DFT results

* Al3O4F (Cmcm): DFT (r2SCAN) atomic volume 10.1 Å3/atom
* NiCoO3 (R3): hybrid DFT (HSE06) maximum local magnetic moment 1.64 μB, Js 0.27 T
* Li5TlO3 (R3m): r²SCANh calculated E_gap 2.48 eV
* LuYMn4 (F-43m): DFT (r2SCAN) magnetic moment 0.00 μB per atom
* PrFe4P12 (Im-3): DFT-PBE D_calc 5.11 g/cm3, formation energy with respect to competing phases -9 meV atom⁻¹, electronic density of states at the Fermi level N(EF) 0.39 per eV per atom
* LaTiSbO6 (P312): DFT (r2SCAN) atomic volume 13.6 Å3/atom
* LaAuO (P4/nmm): DFT-PBE magnetic moment 0.00 μB per atom
* Li2TiV2O6 (C2/m): r²SCAN+U ΔEf -2.67 eV atom⁻¹
* Zn2PN3 (Imm2): DFT (r2SCAN) ΔEf -0.46 eV atom⁻¹
* elpasolite Rb2NaLuF6: r²SCAN+rVV10 ΔEf -3.62 eV atom⁻¹
* KEuCl3 (Cmcm): r²SCAN+rVV10 D_calc 3.49 g/cm3, formation energy with respect to competing phases 49 meV atom⁻¹, energy of cohesion 4.03 eV atom⁻¹
* FeS (P321): DFT (r2SCAN) maximum local magnetic moment 3.19 μB, Js 0.00 T [measured: FeS (P-62c): ordered moment = 3.21 μB (for Fe)]
* KVO3 (Pbcm): r²SCAN+rVV10 D_calc 3.02 g/cm3, formation energy with respect to competing phases -21 meV atom⁻¹, energy of cohesion 5.45 eV atom⁻¹ [measured: density = 2.848 g/cm³ (orthorhombic, calculated from measured cell, X-ray density)]
* Na2MgFeF6 (C2/m): DFT (r2SCAN) atomic volume 11.3 Å3/atom
* Tl2TeI6 (P21/c): DFT (r2SCAN) D_calc 5.64 g/cm3, formation energy with respect to competing phases -32 meV atom⁻¹, energy of cohesion 2.00 eV atom⁻¹
* Ag4U3O11 (P4/mmm): r²SCAN+U ΔEf -2.09 eV atom⁻¹
* Ra2AgO4 (I4/mmm): DFT (r2SCAN) ΔEf -1.66 eV atom⁻¹
* GdIr3 (P6_3/mmc): DFT (r2SCAN) atomic volume 17.7 Å3/atom
* LiSr2Mg2N3 (P6_3/mmc): r²SCAN+rVV10 atomic volume 14.2 Å3/atom
* ZrTlGeTe (P4/nmm): DFT (r2SCAN) atomic volume 24.5 Å3/atom
* Zr2NiAl3 (P6_3/mmc): DFT (r2SCAN) atomic volume 16.6 Å3/atom
* Sr4Ta2O9 (P-3m1): hybrid DFT (HSE06) magnetic moment 0.00 μB per atom
* tetragonal BiOI (P4/nmm): hybrid DFT (HSE06) calculated direct band gap 2.62 eV [measured: smallest direct gap = 1.94 eV (298 K, optical absorption)]
* BaMnAsF (P4/nmm): r²SCAN+rVV10 magnetic moment 0.00 μB per atom
* Cs2ThI3Cl3 (P1): DFT (r2SCAN) atomic volume 43.7 Å3/atom
* Li2TiF6 (P4_2/mnm): DFT (r2SCAN) D_calc 3.08 g/cm3, formation energy with respect to competing phases -52 meV atom⁻¹, energy of cohesion 4.96 eV atom⁻¹
* RbNbO3 (P4mm): r²SCANh calculated E_gap 2.92 eV
* Rb2SbBrCl4 (I4mm): r²SCAN+rVV10 D_calc 3.31 g/cm3, formation energy with respect to competing phases 29 meV atom⁻¹, energy of cohesion 3.02 eV atom⁻¹
* Li2SnO3 (C2/m): DFT (r2SCAN) rigidity modulus 58 GPa, Young's modulus (Y) 145 GPa
* Rb4BaAs2 (Pnma): a learned potential, which relaxed it where DFT didn't volume from machine-learning force field relaxation without DFT refinement 37.93 Å3/atom, formation energy after relaxation with a machine-learned potential only -0.565 eV atom⁻¹, energy above hull (E_hull) from relaxation with only a machine learning interatomic potential 31 meV atom⁻¹
* ordered K2W0.5Mo0.5TcO6 (I4_1/amd): r²SCAN+rVV10 atomic volume 11.9 Å3/atom
* Si (Cmmm), no spin: DFT (r2SCAN) ΔEf 0.07 eV atom⁻¹